FeGe₄S₂Te₃ (Cm, #8) by DFT (PBEsol) -> mean Fe-site bond distance (CN = 6) 2.618 Å
CdMg₅S₅Se (P3m1, #156) by PET-OMAD-S (machine-learned potential) -> incompressibility 54 GPa
zinc-blende SiGe by OFR2 -> harmonic mean of the directional hole effective masses 0.161 m_e
KLaTi₂O₆ (Amm2, #38) by DFT (PBEsol) (remark: doubtful) -> harmonic mean of the directional hole effective masses 1.185 m_e
BaSr₂Ti₃O₉ (P-3m1, #164) by hybrid DFT (HSE06) -> calculated E_g 3.25 eV
Tl₄SSe (C2/m, #12) by DFT (LDA) (remark: doubtful: it includes the strain energy of another functional's geometry) -> formation energy from the elements -0.31 eV atom⁻¹
Ta₃Co₂Cu (P4/mmm, #123) by MACE-MPA-0 (machine-learned potential) -> volume per atom 14.5 Å³ per atom
AlGa₄NP₄ (P1, #1), biaxially strained by -0.8% in the (001) plane by GFN1-xTB (tight binding) -> energy relative to the unstrained structure 1.062 meV atom⁻¹, average in-plane stress (σ_xx + σ_yy)/2 (tensile > 0) -1.062 GPa
GaAl₂As₃ (P3m1, #156), lattice parameters set to GaAl₂P₃ values by DFT (PBEsol) -> m_e* 0.30 m_e
Ba₄AgAuO₆ (Cmcm, #63), at 20 GPa by DFT (r2SCAN) (remark: doubtful: the result may have an error that comes from the set-up or the analysis) -> m_e* 0.97 m_e
Mg₂SiSe₄ (P-3m1, #164) by DFT (r2SCAN) -> calculated E_g 1.80 eV
eta-AuSn₄ (Ccce, #68) by MACE-MPA-0 (machine-learned potential) -> volume per atom 26.2 Å³ per atom [experiment: AuSn4 (Aea2): volume = 24.84 Å³/atom (diffraction)]
Ruddlesden-Popper Sr2TiO4 (I4/mmm), +3% uniaxial strain along [110] by DFT (PBEsol) -> volume per atom 13.6 Å³ per atom [experiment: unstrained Sr2TiO4 (I4/mmm): volume = 13.58 Å³/atom (diffraction)]
epsilon-dititanium nitride, +2.4% biaxial strain parallel to (100), zero out-of-plane strain by PET-OMAD-S (machine-learned potential) -> energy relative to the unstrained structure 15.35 meV atom⁻¹, average in-plane stress (σ_xx + σ_yy)/2 (tensile > 0) 10.23 GPa
Ba2CPNIBr (Pm) by MACE-MPA-0 (machine-learned potential) -> formation energy from the elements -1.24 eV atom⁻¹
HfTi₂Mo₂N₅ (R-3m, #166) by hybrid DFT (HSE06) -> calculated E_g 0.00 eV